DFT results

| Compound | Symmetry | Case | Method | Remark | Result | experiment |
|---|---|---|---|---|---|---|
| orthorhombic Ru2Si3 | No. 60 | shear strain of +5.4% between the [001] and [100] directions | PBE0@PBE | - | calculated VBM–CBM gap 1.70 eV | unstrained Ru2Si3 (orthorhombic, Pbcn): band gap 0.7 eV (bulk sample, from intrinsic conduction, high-temperature resistivity) |
| trigonal TaWCP | No. 156 | - | SCAN | - | electronic density of states near the Fermi level (within about 0.2 eV) 0.880 states/eV per atom; avg. Fermi velocity v_F 2.689 10⁵ m/s | - |
| trigonal B2AlP2As | No. 156 | uniaxial strain ε = -1.2% along [0001] | GGA-PBE | - | lowest ω_opt(Γ) (< 0 if imaginary) 100.1 cm^-1 | - |
| α-NaFeO2-type LiInSe2 | No. 166 | in the LiGdSe2 lattice | GGA-PBEsol | - | average nearest-neighbor distance 2.818 Å; mean distance between the indium site and the 6 closest atoms 2.803 Å | - |
| AlCl3 | C2/m | +1.2% biaxial strain in the (001) plane | PET-MAD-S 1.6+D3(BJ) (machine-learned potential) | - | volume 22.5 Å3/atom | unstrained AlCl3 (C2/m): volume 22.09 Å³/atom (diffraction) |
| Ti3PtSi4 | Pm | +1.5% biaxial strain in the (010) plane | PET-OMAD-S (machine-learned potential) | - | strain energy per atom 4.541 meV/atom; mean in-plane stress (negative in compression) 2.876 GPa | - |
| tetragonal KSrCl3 | No. 127 | - | PBE+D3+SOC | doubtful: it includes the strain energy of another functional's geometry | ΔH_f -2.58 eV per atom | - |
| tetragonal WMoN | No. 109 | uniaxial strain ε = +1% along [110] | GGA-PBE | - | volume 12.2 Å3/atom | - |
| cubic RbCdF3 | - | - | GGA-PBEsol | - | volume 17.3 Å3/atom | - |
| trigonal TiSe2 | No. 164 | in the HfSe2 lattice | DFT-LDA | - | avg. Fermi velocity v_F 2.875 10⁵ m/s; Voigt–Reuss–Hill shear modulus 18.16 GPa; E_VRH 41.39 GPa; second-order elastic constant C11 85.95 GPa; second-order elastic constant C12 11.64 GPa; second-order elastic constant C13 2.63 GPa | unstrained TiSe2 (P-3m1): C11 120 GPa, C12 42 GPa |
| monoclinic CdZn3O4 | No. 8 | P1 site ordering, fraction of unlike pairs = 46% | GGA-PBEsol | - | mass per unit volume 6.016 g/cm³; average nearest-neighbor distance 1.998 Å; lattice parameter along the a axis 10.72 Å; unit-cell parameter b 6.643 Å; unit-cell parameter c 7.856 Å; lattice angle β of the conventional cell 132.7 deg | - |
| C | R-3m | -0.5% uniaxial strain along [11-20] | GFN1-xTB (tight binding) | without LO-TO splitting | top zone-centre optical mode 1530 cm^-1 | unstrained C (diamond, Fd-3m): highest zone-centre phonon 1332 cm⁻¹ (single crystal, T2g, Raman) |
| monoclinic In5AlP6 | No. 8 | - | BLYP | - | volume 27.3 Å3/atom | - |
| SnSi3S8 | C2 | - | r²SCAN | doubtful | harmonic mean of the directional hole effective masses 1.819 m_0 | - |
| hexagonal VW4N5 | No. 187 | (0001)-plane biaxial strain: -1.5% | PET-OMAD-S (machine-learned potential) | - | strain energy per atom 7.978 meV/atom; mean in-plane stress (negative in compression) -9.044 GPa | - |
| KH2N | I-4 | - | GGA-PBEsol | - | electron effective mass m* 0.57 m_0 | - |
| monoclinic GaAlSb2 | No. 8 | shear strain of +3.38% between the [100] and [010] directions | PBE+D3(BJ) | - | electronic density of states near the Fermi level (within about 0.2 eV) 0.397 states/eV per atom; avg. Fermi velocity v_F 9.039 10⁵ m/s | - |
| InBCO | - | 2D sheet | PET-OMat-S (machine-learned potential) | - | lowest ω_opt(Γ) (< 0 if imaginary) -110.7 cm^-1 | - |
| Hf5NbC6 | C2/m | +1.2% biaxial strain in the (001) plane | r²SCAN | - | first-shell Hf bond distance (max.) 2.344 Å; strain component in the direction normal to (001) -0.577 % | - |
| monoclinic Sb4Se3Te3 | No. 5 | - | PET-OMAD-S (machine-learned potential) | - | volume 29.2 Å3/atom | - |
| Hf3Zr2N5 | C2/m | -3% uniaxial strain along [100] | GGA-PBE | - | volume 11.7 Å3/atom | - |
| magnesite (MgCO3) | R-3c | - | GGA-PBE | without LO-TO splitting | top zone-centre optical mode 1415 cm^-1 | highest zone-centre phonon 1446 cm⁻¹ (single crystal, Raman) |
| MgZnO2 | P-6m2 | +1.6% uniaxial strain along [0001] | GGA-PBEsol | - | average Poisson strain -0.462 % | - |
| Hf2NbCN2 | Imm2 | - | PET-OMat-S (machine-learned potential) | - | bulk modulus 253 GPa | - |